At the r2SCAN level, AlN (space group F-43m) (at 12 GPa) (remark: doubtful) shows a hole conductivity effective mass (directional harmonic mean) of 0.712 m0.
According to PET-MAD-S 1.6 (machine-learned potential), TlInS (space group C2/m) has a Hill-averaged shear modulus GH of 9.74 GPa, an aggregate Young's modulus Y (VRH) of 25.96 GPa, a polycrystalline Poisson's ratio ν (Hill average) of 0.333, a speed of sound (longitudinal, polycrystalline) of 2.373 km/s, an isotropic aggregate VS of 1.187 km/s and a θD from elastic constants of 130.3 K.
According to r²SCAN+D3(BJ), TiMo3Se6Te2 (space group Imm2) (at 4 GPa) has a lattice parameter a of 3.347 angstrom, a lattice parameter b of 25.09 angstrom, a lattice parameter c of 5.836 angstrom, a calculated density of 7.216 g/cm3, an average distance from each atom to its closest neighbor of 2.543 angstrom and a shortest Ti–neighbor distance in the first coordination shell of 2.513 angstrom.
At the HSE06 level, Rb3KCu2P2 (space group Pm) shows a conduction-band effective mass of 0.35 m0.
At the r2SCAN level, Zn2Pb2SSe3 (space group P3m1) shows a conduction-band effective mass of 0.67 m0.
According to r²SCAN+D3(BJ), Bi3Se4 (space group R-3m) (-1% biaxial strain in the (0001) plane) has a DOS within ~0.2 eV of EF of 0.393 states/eV per atom, an E_strain of 1.461 meV/atom and a direction-averaged in-plane stress σip (positive for tension) of -0.748 GPa.
At the LAK level, In2AlPAs2 (space group Pm) (-1% uniaxial strain along [001]) shows a calculated minimum direct energy gap of 1.456 eV.
At the PBEsol level, Sr2Pt4Si3 (space group I-4m2) (-3% biaxial strain in the (100) plane) shows a real refractive index (193 nm) of 1.551 and a k (193 nm) of 1.575.
At the SCAN level, Sr2RhPtSi2 (space group P-4m2) shows a DOS within ~0.2 eV of EF of 0.340 states/eV per atom.
At the PET-OMat-S (machine-learned potential) level, ordered Mg0.25Cd0.75Te (space group I-42m) (+0.75% biaxial strain in the (110) plane) shows a volume per atom of 36.2 Å3/atom.
In the lab, NiTe2 (P-3m1) shows a volume of 22.94 Å³/atom (diffraction). According to LDA, 1T-NiTe2 (space group P-3m1) has a volume per atom of 21.8 Å3/atom.
According to PBEsol, beta-Al2TiO5 (space group Cmcm) has a volume per atom of 10.2 Å3/atom.
According to r2SCAN, NbIr2 (space group C2/m) (on the lattice of CrIr2) has a θD from elastic constants of 444.0 K.
According to r2SCAN, BaMgAu (space group P4/nmm) has a DOS within ~0.2 eV of EF of 0.681 states/eV per atom, a Hill-averaged shear modulus GH of 9.44 GPa, an aggregate Young's modulus Y (VRH) of 23.94 GPa, a stiffness matrix element C11 of 50.35 GPa, a stiffness matrix element C12 of 23.30 GPa and a stiffness matrix element C13 of 15.66 GPa.
According to PBEsol, Cd5Hg2Se7 (space group R3m) has a volume per atom of 28.5 Å3/atom.
At the r2SCAN level, Cs2PdH6 (space group Fm-3m) shows a volume per atom of 20.3 Å3/atom.
According to LDA, Ni6N (space group P-31m) has a DOS within ~0.2 eV of EF of 1.136 states/eV per atom.
At the optB88-vdW level, CsCl-type MgO shows a hole conductivity effective mass (directional harmonic mean) of 1.357 m0.
According to PBEsol, TiRuNi3Al3 (space group Amm2) (+1.6% uniaxial strain along [100]) has a volume per atom of 12.6 Å3/atom.
When unstrained C6H14N4O6 (P21/c) is measured, the volume is 9.43 Å³/atom (297 K, diffraction). According to r²SCAN+D3(BJ), C6H14N4O6 (space group P21/c) (+1.5% biaxial strain in the (100) plane) has a volume per atom of 8.5 Å3/atom.
According to PBEsol, Pt5Al6 (space group Immm) has a reflectivity at 589 nm of 56.99 %, a real refractive index (589 nm) of 2.350, a k (589 nm) of 3.261 and a k (193 nm) of 1.774.
At the PET-OMat-S (machine-learned potential) level, Mn5Fe (space group Cmmm) shows a ΔHf of -0.01 eV atom⁻¹.
At the LDA level, AgY3As2Te2 (space group P-4m2) shows a calculated minimum direct energy gap of 1.188 eV.
At the r2SCAN level, Pt4NiAg (space group P4/mmm) (spins alternating (110) planes) shows a calculated density of 17.61 g/cm3 and an average distance from each atom to its closest neighbor of 2.678 angstrom.
Experimentally, PdTe (P63/mmc) has a volume of 21.17 Å³/atom (diffraction). At the r2SCAN level, PdTe (space group P63mc) shows a volume per atom of 26.3 Å3/atom.
At the r2SCAN level, Ta4N3 (space group I4/mmm) shows a ΔHf of -1.07 eV atom⁻¹.
At the GFN1-xTB (tight binding) level, ordered Si0.5Sn0.5 (space group P3m1) shows a stiffness matrix element C44 of 20.89 GPa, a polycrystalline Poisson's ratio ν (Hill average) of 0.322, a Vickers hardness (empirical model) of 3.599 GPa, a speed of sound (longitudinal, polycrystalline) of 4.516 km/s, an isotropic aggregate VS of 2.312 km/s and a θD from elastic constants of 256.0 K.
According to r2SCAN, RbKPb2Sb2 (space group P3m1) has a volume per atom of 39.6 Å3/atom.
According to PBEsol, Ba2SrTi3O9 (space group Amm2) (-1.5% biaxial strain in the (010) plane) has a lattice parameter a of 3.876 angstrom, a lattice parameter b of 16.96 angstrom, a lattice parameter c of 5.553 angstrom, a calculated density of 5.911 g/cm3, an average distance from each atom to its closest neighbor of 2.058 angstrom and a shortest Ba–neighbor distance in the first coordination shell of 2.715 angstrom.
At the MACE-MPA-0 (machine-learned potential) level, Zr3Rh3Al2Ga (space group Amm2) shows a ΔHf of -0.86 eV atom⁻¹.
According to r2SCAN, BaCuCrAs2 (space group I-4m2) (spins up-up-down) has a net spin moment of 0.19 μB/atom.
At the r2SCAN level, LaZrSbO6 (space group P312) shows a calculated minimum direct energy gap of 3.928 eV.